Task: estimate the r²SCAN+U result for BaHo2CoO5 (Pnma) (remark: 4f levels left out; 4f moments left out).
Answer: pressure coefficient of the band gap dE_g/dP -23.5 meV/GPa, theoretical band-gap deformation potential dE_g/d ln V 3.32 eV, theoretical direct-gap volume deformation potential aV 3.35 eV, logarithmic volume derivative of the magnetic moment 0.03 and B 141 GPa

Task: estimate the r2SCAN result for TiAs2O7 (P2_1/c).
Answer: pressure coefficient of the band gap dE_g/dP 9.9 meV/GPa, theoretical band-gap deformation potential dE_g/d ln V -0.31 eV, theoretical direct-gap volume deformation potential aV -0.61 eV and B 31.3 GPa

Task: estimate the r2SCAN result for MgTa2N4 (Cmcm).
Answer: pressure coefficient of the band gap dE_g/dP -15.1 meV/GPa, theoretical band-gap deformation potential dE_g/d ln V 3.26 eV, theoretical direct-gap volume deformation potential aV 2.63 eV and B 217 GPa

Q: What does r²SCAN+U give for CoCr(PO4)2 (P2_1/m)?
A: The pressure coefficient of the band gap dE_g/dP is -3.3 meV/GPa, the theoretical band-gap deformation potential dE_g/d ln V is 0.25 eV, the theoretical direct-gap volume deformation potential aV is 0.37 eV, the logarithmic volume derivative of the magnetic moment is 0.05 and the B is 75.9 GPa.

Q: What does r2SCAN give for BaZn2Si2O7 (Cmcm)?
A: The pressure coefficient of the band gap dE_g/dP is 24.7 meV/GPa, the theoretical band-gap deformation potential dE_g/d ln V is -2.23 eV, the theoretical direct-gap volume deformation potential aV is -2.88 eV and the B is 90.2 GPa.

Q: What does r²SCAN+rVV10 give for ZnSb2 (P4_32_12)?
A: The pressure coefficient of the band gap dE_g/dP is -3.6 meV/GPa, the theoretical band-gap deformation potential dE_g/d ln V is 0.17 eV, the theoretical direct-gap volume deformation potential aV is -2.52 eV and the B is 47.0 GPa.

Q: What does r²SCAN+rVV10 give for C14H10Cl4Fe2N8 (P2_1/c)?
A: The pressure coefficient of the band gap dE_g/dP is -10.3 meV/GPa, the theoretical band-gap deformation potential dE_g/d ln V is 0.21 eV, the theoretical direct-gap volume deformation potential aV is 0.16 eV, the logarithmic volume derivative of the magnetic moment is -0.01 and the B is 20.2 GPa.

Q: What does r²SCAN+rVV10 give for NH4Br (P-43m)?
A: The pressure coefficient of the band gap dE_g/dP is 193 meV/GPa, the theoretical band-gap deformation potential dE_g/d ln V is -4.67 eV, the theoretical direct-gap volume deformation potential aV is -4.26 eV and the B is 24.2 GPa.
In the lab, NH4Br (solid, Pm-3m) shows a bulk modulus of 16.6 GPa.

Q: What does r²SCAN+rVV10 give for RuC4O4F6 (P-1)?
A: The pressure coefficient of the band gap dE_g/dP is -1.9 meV/GPa, the theoretical band-gap deformation potential dE_g/d ln V is 0.03 eV, the theoretical direct-gap volume deformation potential aV is 0.01 eV, the logarithmic volume derivative of the magnetic moment is 0.02 and the B is 13.5 GPa.

Q: What does r2SCAN give for BaSm2CuO5 (Pnma) (remark: 4f levels left out; 4f moments left out)?
A: The pressure coefficient of the band gap dE_g/dP is 0.8 meV/GPa, the theoretical band-gap deformation potential dE_g/d ln V is -0.10 eV, the theoretical direct-gap volume deformation potential aV is 0.14 eV, the logarithmic volume derivative of the magnetic moment is 0.05 and the B is 124 GPa.

Task: estimate the r²SCAN+U+rVV10 result for C6H18N2O10Te2V2 (P2_1/c).
Answer: pressure coefficient of the band gap dE_g/dP -54.6 meV/GPa, theoretical band-gap deformation potential dE_g/d ln V 1.37 eV, theoretical direct-gap volume deformation potential aV 1.47 eV and B 25.1 GPa

Task: estimate the r2SCAN result for Li6BeZrF12 (I41/amd).
Answer: pressure coefficient of the band gap dE_g/dP 8.1 meV/GPa, theoretical band-gap deformation potential dE_g/d ln V -0.52 eV, theoretical direct-gap volume deformation potential aV -0.53 eV and B 64.1 GPa

Task: estimate the r²SCAN+U result for Fe4Ti2O9 (P-1).
Answer: pressure coefficient of the band gap dE_g/dP -10.0 meV/GPa, theoretical band-gap deformation potential dE_g/d ln V 1.91 eV, theoretical direct-gap volume deformation potential aV 1.64 eV, logarithmic volume derivative of the magnetic moment 0.08 and B 191 GPa

Q: What does r²SCAN+rVV10 give for MgCr2S4 (P-3m1)?
A: The pressure coefficient of the band gap dE_g/dP is -90.9 meV/GPa, the theoretical band-gap deformation potential dE_g/d ln V is 4.32 eV, the theoretical direct-gap volume deformation potential aV is 1.06 eV, the logarithmic volume derivative of the magnetic moment is 0.13 and the B is 47.5 GPa.

Q: What does r2SCAN give for MgSnSe2 (R-3m)?
A: The pressure coefficient of the band gap dE_g/dP is -63.3 meV/GPa, the theoretical band-gap deformation potential dE_g/d ln V is 3.75 eV, the theoretical direct-gap volume deformation potential aV is 0.77 eV and the B is 59.2 GPa.

Q: What does r2SCAN give for Zr3Ru4Sn (R-3m)?
A: The pressure coefficient of the band gap dE_g/dP is -16.8 meV/GPa, the theoretical band-gap deformation potential dE_g/d ln V is 3.35 eV, the theoretical direct-gap volume deformation potential aV is 3.35 eV and the B is 199 GPa.

Task: estimate the r²SCAN+rVV10 result for BaGa4Se7 (Pc).
Answer: pressure coefficient of the band gap dE_g/dP 41.9 meV/GPa, theoretical band-gap deformation potential dE_g/d ln V -1.48 eV, theoretical direct-gap volume deformation potential aV -1.48 eV and B 35.3 GPa

Q: What does r²SCAN+rVV10 give for RbLiCdS2 (I-4m2)?
A: The pressure coefficient of the band gap dE_g/dP is 57.3 meV/GPa, the theoretical band-gap deformation potential dE_g/d ln V is -1.70 eV, the theoretical direct-gap volume deformation potential aV is -1.70 eV and the B is 29.6 GPa.

Task: estimate the r²SCAN+rVV10 result for Tl5Nb2S4Br9 (Immm).
Answer: pressure coefficient of the band gap dE_g/dP -81.2 meV/GPa, theoretical band-gap deformation potential dE_g/d ln V 1.93 eV, theoretical direct-gap volume deformation potential aV 1.93 eV and B 23.8 GPa

Task: estimate the r²SCAN+rVV10 result for cubic As4O6.
Answer: pressure coefficient of the band gap dE_g/dP -11.1 meV/GPa, theoretical band-gap deformation potential dE_g/d ln V 0.16 eV, theoretical direct-gap volume deformation potential aV 0.03 eV and B 14.6 GPa
When it is measured, the bulk modulus is 7 GPa (synchrotron powder XRD equation of state).

Task: estimate the r²SCAN+rVV10 result for CuC6O6S2F4·6H2O (P-1).
Answer: pressure coefficient of the band gap dE_g/dP 18.3 meV/GPa, theoretical band-gap deformation potential dE_g/d ln V -0.23 eV, theoretical direct-gap volume deformation potential aV -0.19 eV and B 12.6 GPa

Q: What does r2SCAN give for Nb4O5 (P42/nmc)?
A: The pressure coefficient of the band gap dE_g/dP is -6.6 meV/GPa, the theoretical band-gap deformation potential dE_g/d ln V is 1.64 eV, the theoretical direct-gap volume deformation potential aV is 0.01 eV, the logarithmic volume derivative of the magnetic moment is 0.96 and the B is 247 GPa.

Q: What does r²SCAN+rVV10 give for CsPt2Te3 (R-3m)?
A: The pressure coefficient of the band gap dE_g/dP is -76.3 meV/GPa, the theoretical band-gap deformation potential dE_g/d ln V is 1.72 eV, the theoretical direct-gap volume deformation potential aV is 1.72 eV and the B is 22.6 GPa.

Q: What does r²SCAN+rVV10 give for SnAs4Te7 (P-3m1)?
A: The pressure coefficient of the band gap dE_g/dP is -104 meV/GPa, the theoretical band-gap deformation potential dE_g/d ln V is 3.18 eV, the theoretical direct-gap volume deformation potential aV is 3.76 eV and the B is 30.5 GPa.